## Fe3Co3Ni2 in #47
GGA-PBEsol results
magnetic moment per atom: 1.7 μB per atom

## ReSeO6 in #191
GGA-PBEsol results
remark: doubtful
density of states within about 0.4 eV of the Fermi energy: 0.187 states/eV per atom

## SnGe2Si3N8 in C2
mBJ results
remark: doubtful
hole conductivity effective mass (directional harmonic mean): 1.570 m_e

## InAlO3 in R32
GW (G₀W₀@PBE) results
calculated bandgap energy: 4.3 eV

## Sr3BVO7 in #186
PBE+U results
magnetic moment per atom: 0.0 μB per atom

## Mg2TiGeO6 in #146, under 15 GPa pressure
GGA-PBE results
calculated direct band gap: 3.541 eV

## ZnCu2SnO4 in #99
LDA results
remark: doubtful
density of states within about 0.2 eV of the Fermi energy: 0.316 states/eV per atom

## PdNi3Sn4 in #6
LDA results
volume: 16 A^3/atom

## Al8C4S3O in #160, +0.5% (0001) biaxial strain
PET-OMat-S (machine-learned potential) results
volume: 15 A^3/atom

## TaMn2Al in #225
r²SCAN results
magnetic moment per atom: 0.5 μB per atom

## SiC in #156, -2.4% (10-10) biaxial strain
PET-MAD-S 1.6 (machine-learned potential) results
ΔE vs. the undeformed cell: 19.95 meV per atom
mean in-plane normal stress in the tension-positive convention: -13.24 GPa

## KNaInHg in #129
r²SCAN results
E_form: -0.1 eV per atom

## ordered WS0.5Se1.5, sheet, in-plane uniaxial ε = +3%, ⊥ shortest lattice translation
PW91 results
remark: doubtful
VBM depth below vacuum: 5.2 eV

## ordered CsTa0.5Nb0.5O3 in #25, -1.2% (001) biaxial strain
WC results
calculated direct band gap: 2.592 eV

## MgZnSiO4 in #74, +1.6% (001) biaxial strain
rigid-ion Morse (force field) results
ΔE vs. the undeformed cell: 2.737 meV per atom
mean in-plane normal stress in the tension-positive convention: 2.711 GPa

## PtNi3Ge4 in Pmc21, +4.5% uniaxial strain along [100]
SevenNet-0 (machine-learned potential) results
volume: 14 A^3/atom

## ordered Sc0.75Ga0.25N in #166
GGA-PBEsol results
CBM effective mass: 0.32 m_e

## ZrGeSi4O12 in #5
rigid-ion Morse (force field) results
volume: 14 A^3/atom

## NaScVO4 in Pmc21
PBE+U results
length of lattice vector a: 3.095 Å
unit-cell parameter b: 10.88 Å
lattice parameter c: 9.311 Å

## PbZnS2 in #156
GGA-PBEsol results
volume: 25 A^3/atom

## Ge3N4 in I-43d, at 2 GPa
PBE0@PBE results
calculated bandgap energy: 4.2 eV

## TaIrSi in #62
GGA-PBEsol results
length of lattice vector a: 6.367 Å
unit-cell parameter b: 3.777 Å
lattice parameter c: 7.257 Å
crystal density: 15.27 g/cm³
average nearest-neighbour interatomic distance: 2.477 Å
experiment: a = 6.381, b = 3.787, c = 7.268 Å (diffraction, on the paper's own axes)

## HfO2 in #137
GGA-PBEsol results
calculated bandgap energy: 4.4 eV
experiment: HfO2 (monoclinic, P21/c): band gap 5.8 eV

## YIn2GaN4 in #8
GGA-PBE results
remark: doubtful
ε_s: 14

## tetragonal BaTiO3 in P4mm, -0.5% biaxial strain in the (100) plane
LDA results
calculated direct band gap: 2.243 eV
experiment: unstrained BaTiO3 (tetragonal, P4mm): smallest direct gap 3.05 eV (single crystal, 298 K, from k^2 extrapolation, optical absorption edge)

## ordered Mg0.5Cd0.5WO4 in #3, uniaxial [001] strain of +1.2%
r²SCAN results
length of lattice vector a: 4.839 Å
unit-cell parameter b: 5.786 Å
lattice parameter c: 5.092 Å
crystal density: 7.367 g/cm³
average nearest-neighbour interatomic distance: 1.899 Å
shortest Mg–neighbor distance in the first coordination shell: 2.108 Å

## In2GaAl3Sb3As3 in #8
r²SCAN results
E_form: -0.3 eV per atom

## TiMoCoPt in #216
EAM (force field) results
remark: not the ground state
speed of sound (longitudinal, polycrystalline): 4.484 km/s
shear sound speed (polycrystalline): 1.921 km/s
elastic Debye temperature θ_D: 262.1 K

## wurtzite AlN, -1% (10-10) biaxial strain
GGA-PBEsol results
CBM effective mass: 0.30 m_e

## rock-salt YBi
PW91 results
density of states within about 0.2 eV of the Fermi energy: 0.149 states/eV per atom

## Cs2SnI6 in #225
GGA-PBE results
remark: doubtful
Voigt–Reuss–Hill shear modulus: 3.73 GPa
VRH Young's modulus: 10.19 GPa
C11: 14.18 GPa
C12: 11.78 GPa
C44: 7.60 GPa
VRH Poisson's ratio: 0.365

## MgGeO3 in #12, -1.5% (001) biaxial strain
GGA-PBEsol results
remark: doubtful
hole conductivity effective mass (directional harmonic mean): 4.118 m_e